Simulation summary

NbTaNa2O6 (space group Fm-3m), external pressure of 12 GPa; r2SCAN; computed band gap 2.52 eV
CoTi (space group Pm-3m), +1.5% biaxial strain parallel to (001), zero out-of-plane strain; r2SCAN; magnetic moment 0.43 μB/atom
chalcopyrite MgSiN2 (space group I-42d), +1% uniaxial strain along [001]; PBEsol; average volume per atom 10.6 Å³ per atom
Ni5Hf (space group F-43m), +3% uniaxial deformation along [110]; PBE; average volume per atom 12.6 Å³ per atom
α-cristobalite GeO2 (space group P41212); LDA; average volume per atom 13.7 Å³ per atom [observed: GeO2 (P42/mnm): volume = 9.20 Å³/atom (diffraction)]
ZnNaP (space group P4/nmm); HSE06@PBE; computed smallest direct gap 1.715 eV
VMoN2 (space group P4/mmm), external pressure of 5 GPa; PBEsol; ⟨v_F⟩ 4.493 10⁵ m/s
B2 NiTi; MACE-MPA-0 (machine-learned potential); average volume per atom 13.7 Å³ per atom [observed: NiTi (P21/m): volume = 13.73 Å³/atom (diffraction)]